First-principles data

Q: What does r²SCAN+SOC give for CsCl-type TiAu (at p = 5 GPa)?
A: The net magnetization is 0.5 Bohr magnetons per atom.

Q: What does DFT-PBEsol give for Ag2GeS3 (Cmc21) (-3.6% uniaxial strain along [010])?
A: The E_strained − E_unstrained is 4.464 meV/atom and the uniaxial stress (+ tensile, − compressive) is -1.738 GPa.

Q: What does DFT-r2SCAN give for tetragonal Tl3SeO4F (#140) (uniaxial strain ∥ [001]: +1.2%)?
A: The calculated E_g (direct) is 3.283 eV.

Task: estimate the SOGGA result for TiNiSi-type MnCoGe.
Answer: average DOS within approximately ±0.4 eV of the Fermi level 0.628 states/eV per atom, spin polarisation near the Fermi level -30.25 % and max. atomic spin moment m_s 3.021 Bohr magnetons
In experiments on it, the ordered moment is 3.54 μB (for Mn, 1.2 K, neutron powder diffraction).

Task: estimate the rVV10 result for C14H14N4O6 (P-1) (-1.5% uniaxial strain along [100]).
Answer: frequency of the lowest Γ-point optical mode (negative values denote imaginary frequencies) 39.72 cm⁻¹

Q: What does DFT-r2SCAN give for rhombohedral Sn2Pb3S2Se3 (#160)?
A: The ΔH_f is -0.6 eV per atom.

Task: estimate the WC result for tetragonal AgSc2AsSe2 (#119).
Answer: ΔH_f -0.9 eV per atom

Task: estimate the DFT-r2SCAN result for cubic Zn4GeSb3 (#221) (same cell size and shape as Au4GeSb3).
Answer: average DOS within approximately ±0.2 eV of the Fermi level 0.457 states/eV per atom